First-principles data

SevenNet-l3i5 (machine-learned potential) run on MgZnCdO3 (Cm, #8) finished: energy of formation = -1.68 eV/atom
DFT-PBE run on Cs2SnBr2I4 (Imm2, #44) finished: energy of formation = -1.15 eV/atom
PET-OMat-S (machine-learned potential) run on 2H-MoS2 (P6_3/mmc, #194), neutral Mo vacancy (VMo), (0001) biaxial strain ε = +2.4%, 24-atom cell, Mo-rich limit (remark: doubtful: it includes the strain energy of another functional's geometry) finished: defect formation energy = 6.34 eV
HSE06@PBE run on YNbO4 (P2/c) finished: computed band gap = 5.42 eV; vs experimental value: YNbO4 (monoclinic fergusonite, C2/c): band gap 4.56 eV (powder, 300 K, diffuse reflectance)
DFT-PBE run on MgCd2ZnS2O2 (Amm2, #38), Cl atom occupying a S lattice site (ClS) (next to 2 Zn), sublattice concentration 1/8 finished: substitution energy = 0.21 eV
revPBE+D3(BJ) run on Sn2SSe3 (P3m1), neutral Se-on-Sn antisite (next to 6 Se), 24-atom cell, from the pure elements (remark: doubtful: it includes the strain energy of another functional's geometry) finished: defect formation energy = 1.46 eV
PET-OMAD-S (machine-learned potential) run on WMoTe4 (Pm, #6), neutral W on the Te site (WTe) (site 6 of 8), 24-site supercell, all Δμ = 0 relative to the elemental phases (remark: doubtful: it includes the strain energy of another functional's geometry) finished: defect formation energy = 4.01 eV
PBE+D3(BJ) run on WMo3S6Se2 (P-6m2, #187), neutral Mo vacancy (VMo) (site 2 of 2), supercell of 36 atoms finished: mean outward shift of the defect site's first shell of neighbours = 0.051 Å, largest shift of a host atom = 0.076 Å